Simulation summary

[optB88-vdW] ZrRu3C (space group Pm-3m): atomic volume = 13.9 Å³/atom
[DFT (PBE)] InGa2B3N6 (space group #156), at 4.5 GPa: directional harmonic mean hole mass ⟨1/mh*⟩⁻¹ = 1.011 m_e
[DFT (r2SCAN)] ZrSnSe4, sheet: N(E) within ~0.2 eV of EF = 0.110 states/eV per atom
[LAK] Sn2ScTaO6 (space group Fm-3m), at 20 GPa: effective mass of electrons = 0.27 m_e
[DFT (PBEsol)] NbZrTiO6 (space group P3m1) (remark: doubtful: it includes the strain energy of another functional's geometry): enthalpy of formation = -2.95 eV atom⁻¹
[DFT (r2SCAN)] ScRuCd2 (space group #225), on the lattice of ScRuGa2: N(E) within ~0.2 eV of EF = 0.947 states/eV per atom, mean Fermi speed = 3.694 10⁵ m/s
[DFT (PBE)] Ba2Sr2Sn3Si5 (space group Cm), -2% biaxial strain in the (001) plane: N(E) within ~0.4 eV of EF = 0.224 states/eV per atom, ΔE vs. the undeformed cell = 6.229 meV per atom, average in-plane stress (tensile positive) = -1.607 GPa
[DFT (r2SCAN)] tetragonal strontium stannate (space group #140), -1.5% biaxial strain in the (100) plane: atomic volume = 13.1 Å³/atom; vs experiment: unstrained SrSnO3 (Pnma): volume 13.07 Å³/atom (diffraction)
[DFT (LDA)] B2NP (space group #187): lowest optical-branch frequency at the BZ center (negative for an imaginary mode) = -230.0 cm^-1
[DFT (PBE)] BaPdF4 (space group #140): atomic volume = 18.1 Å³/atom
[DFT (PBE)] L10 PtMn (remark: doubtful: the run may have ended in a false, metastable or unconverged electronic or spin state): crystal density = 14.21 g/cm3, mean nearest-neighbour distance = 2.719 Å, cell length a = 2.801 Å, lattice constant c = 3.725 Å, mean Pt-site bond distance (CN = 12) = 2.746 Å; vs experiment: a = 2.83 Å (β', CuAu I type (L1_0), primitive tetragonal cell)
[DFT (r2SCAN)] CaZn3O4 (space group #121), +0.5% uniaxial strain along [100]: lattice constant c = 9.075 Å, crystal density = 4.774 g/cm3, mean nearest-neighbour distance = 2.010 Å, min. Zn–1NN distance = 1.974 Å, longest Zn–X distance (X = first-shell neighbor) = 1.993 Å
[LAK] TiRuNiAl (space group #99): calculated band gap Eg = 0.00 eV
[DFT (PBEsol)] smithsonite (zinc carbonate), +1.5% biaxial strain in the (0001) plane, other dimensions held: calculated direct band gap = 4.476 eV
[MACE-MPA-0 (machine-learned potential)] beta-Si3N4 (space group P63/m), +0.8% uniaxial strain along [0001]: atomic volume = 10.6 Å³/atom; vs experiment: unstrained Si3N4 (P63/m): volume 10.39 Å³/atom (200 K, diffraction)
[PET-OMat-S (machine-learned potential)] SrCaTiSnO6 (space group #82), -1% biaxial strain in the (100) plane: atomic volume = 12.5 Å³/atom